Within DFT (r2SCAN), EuRhGeH (P4/nmm) is found to have a density ρ of 8.13 g/cm³, a decomposition energy (negative if stable) of -17 meV/atom, a cohesive energy of 4.29 eV per atom and a total DOS at the Fermi energy of 0.70 per eV per atom. MoK3N3 (C2/m, monoclinic) was studied in DFT-PBE, where its mean atomic volume equals 21 Å^3/atom. IrFe2Si (R-3m, rhombohedral) was studied in DFT (r2SCAN), where its heat of formation equals -0.4 eV per atom. Within DFT (r2SCAN), MoMnMgO4 (Imm2, orthorhombic) is found to have a mean atomic volume of 11 Å^3/atom. ZnSnB2O6 (R-3, rhombohedral) was studied in hybrid DFT (HSE06), where its heat of formation equals -2.1 eV per atom. InNi4Ca (F-43m, cubic) was studied in DFT-PBE, where its density ρ equals 7.36 g/cm³, its decomposition energy (negative if stable) equals -13 meV/atom, its cohesive energy equals 4.08 eV per atom and its total DOS at the Fermi energy equals 0.76 per eV per atom. ordered Na0.8Li0.2F (C2/m, monoclinic) was studied in DD-r2SCANH, where its lowest direct band-to-band transition energy minus band gap in DD-r2SCANH equals 0.00 eV. BiBaO3 (Imma, orthorhombic) was studied in DFT (r2SCAN), where its total magnetic moment per atom equals 0.0 μB/atom. PdCs2As2 (Cmcm, orthorhombic) was studied in DFT-PBE, where its density ρ equals 4.88 g/cm³, its decomposition energy (negative if stable) equals -116 meV/atom and its cohesive energy equals 2.75 eV per atom. CdNaCsTe2 (Cccm, orthorhombic) was studied in HSEsol, where its total magnetic moment per atom equals 0.0 μB/atom. MoNaCs2Br6 (Fm-3m, cubic) was studied in hybrid DFT (HSE06), where its calculated energy gap equals 3.1 eV. In experiments on NbLi3O4 (C2/m), the volume is 9.39 Å³/atom (20 K, diffraction). Within DFT (r2SCAN), NbLi3O4 (P2/c, monoclinic) is found to have a mean atomic volume of 9 Å^3/atom.